{"compound": "Ag2InGaTe4", "space_group": "C2", "method": "DFT (LDA)", "volume [Å³ per atom]": 30.5}
{"compound": "Ni₂Sc₂Sn", "space_group": "P4/mbm, tetragonal", "method": "DFT (PBE)", "volume [Å³ per atom]": 17.2, "observed": "volume 17.00 Å³/atom (diffraction)"}
{"compound": "BiSbSeTe₂", "space_group": "P1, triclinic", "method": "PBE+D3(BJ)", "remark": "doubtful: it relaxed to a cell whose proportions differ from the given one's by over 8%", "volume [Å³ per atom]": 30.9}
{"compound": "GeZrO3", "space_group": "Pm-3m", "method": "DFT (r2SCAN)", "volume [Å³ per atom]": 13.9}
{"compound": "KLiNbO₆Ta", "space_group": "R3, rhombohedral", "method": "revPBE", "remark": "doubtful", "volume [Å³ per atom]": 13.5}
{"compound": "magnesium germanium nitride", "space_group": "R-3m, rhombohedral", "system": "uniaxial strain ∥ [0001]: -0.8%", "method": "PET-MAD-S 1.6 (machine-learned potential)", "volume [Å³ per atom]": 9.3}
{"compound": "C₅HfNb₂Ta₂", "space_group": "P1, triclinic", "system": "Cm configuration", "method": "DFT (PBEsol)", "volume [Å³ per atom]": 11.2}
{"compound": "GeN₈Si₄Zr", "space_group": "Pm, monoclinic", "method": "DFT (r2SCAN)", "volume [Å³ per atom]": 11.8}
{"compound": "spinel germanium nitride", "method": "DFT (PBEsol)", "volume [Å³ per atom]": 10.0}
{"compound": "C₇Mo₂Si₅", "space_group": "R3m, rhombohedral", "method": "DFT (PBEsol)", "volume [Å³ per atom]": 11.0}
{"compound": "In₃N₄Sc", "space_group": "P3m1, trigonal", "system": "-0.8% biaxial strain parallel to (0001)", "method": "PET-MAD-S 1.6 (machine-learned potential)", "volume [Å³ per atom]": 15.2}
{"compound": "TaNbMo2P4", "space_group": "Amm2", "method": "DFT (PBE)", "volume [Å³ per atom]": 15.3}
{"compound": "Cs₂I₃Rb", "space_group": "I4/mmm, tetragonal", "system": "uniaxial strain ∥ [001]: -1.5%", "method": "DFT (PBEsol)", "volume [Å³ per atom]": 53.0}
{"compound": "CoMnS", "space_group": "F-43m, cubic", "method": "SevenNet-l3i5 (machine-learned potential)", "volume [Å³ per atom]": 13.4}
{"compound": "MoSe₈W₃", "space_group": "P-6m2, hexagonal", "method": "MACE-MPA-0+D3(BJ) (machine-learned potential)", "volume [Å³ per atom]": 20.5}
{"compound": "Ba₃LiO₉Ru₂", "space_group": "P6₃/mmc, hexagonal", "method": "DFT (PBE)", "remark": "not the ground state", "volume [Å³ per atom]": 14.0, "observed": "volume 13.65 Å³/atom (293 K, diffraction)"}